First-principles data

AgBC4PN3 (R3m) by r²SCAN => ΔE_f 0.4 eV/atom
LaAgCdAs2 (P3m1, trigonal) by RPA@r²SCAN => ΔE_f -0.7 eV/atom
Ni5AuSn6 (R-3, rhombohedral), pressurized to 4 GPa by r²SCAN => atomic volume 17 Å3/atom
Cs3NaMoWO8 (P3m1, trigonal) by PBEsol => wavenumber of the lowest-lying optical phonon at the Brillouin zone centre (negative if imaginary) 27.45 cm⁻¹
GaBP2 (P-4m2, tetragonal), (110) in-plane biaxial strain of +1.2% by PBEsol (remark: without LO-TO splitting) => highest Γ-point phonon frequency 666 cm⁻¹
CuSn2 (Fm-3m, cubic) by LDA => ΔE_f 0.0 eV/atom
Ga5AlN6 (P31m, trigonal) by r²SCAN => wavenumber of the lowest-lying optical phonon at the Brillouin zone centre (negative if imaginary) 151.2 cm⁻¹, directionally averaged lattice thermal conductivity κ_L at 300 K 135.3 W m⁻¹ K⁻¹, in-plane (⊥ c) lattice thermal conductivity at 300 K 135.8 W m⁻¹ K⁻¹, lattice thermal conductivity parallel to c (300 K) 134.2 W m⁻¹ K⁻¹, lattice thermal conductivity (κ_xx + κ_yy + κ_zz)/3 at 300 K with one isotope per element 146.4 W m⁻¹ K⁻¹
alpha-rhombohedral B, pressurized to 5 GPa by DD-RSH-CAM => calculated bandgap 2.0 eV; vs experimental value: B (phase not stated) at ambient pressure: band gap 1.5 eV (approximate)
corundum-type Ga2O3, (10-10) in-plane biaxial strain of +1% by PET-OMAD-S (machine-learned potential) => directionally averaged lattice thermal conductivity κ_L at 300 K 11.91 W m⁻¹ K⁻¹, in-plane (⊥ c) lattice thermal conductivity at 300 K 10.98 W m⁻¹ K⁻¹, lattice thermal conductivity parallel to c (300 K) 13.77 W m⁻¹ K⁻¹, lattice thermal conductivity (κ_xx + κ_yy + κ_zz)/3 at 300 K with one isotope per element 11.99 W m⁻¹ K⁻¹; vs experimental value: unstrained Ga2O3 (β, C2/m): thermal conductivity 21 W/(m K), thermal conductivity 0.2 W/(cm K)
GaBAsSb (Pmm2, orthorhombic) by PET-MAD-S 1.6 (machine-learned potential) => bulk modulus B 78 GPa
La6N4TeS (C2/m) by LDA => ΔE_f -1.7 eV/atom
RuAl5 (P-62m, hexagonal) by PBEsol+DMFT => largest screened d-shell local moment in the paramagnetic phase 0.046 Bohr magnetons, largest instantaneous d-shell magnetic moment 1.424 Bohr magnetons, QP mass enhancement 1.039
HgSnSe2 (P4/mmm, tetragonal) by r²SCAN => calculated bandgap 0.0 eV
Rb2PBr5 (I4mm, tetragonal) by PET-OMat-S (machine-learned potential) => wavenumber of the lowest-lying optical phonon at the Brillouin zone centre (negative if imaginary) 23.72 cm⁻¹
AgAu5Ga2 (I4/mmm) by HSE06 (remark: doubtful: it relaxed to a cell whose proportions differ from the given one's by over 8%) => atomic volume 17 Å3/atom
PtS2 (P63mc) by HSE06+D3(BJ) => atomic volume 18 Å3/atom; vs experimental value: PtS2 (P-3m1): volume 18.26 Å³/atom (diffraction)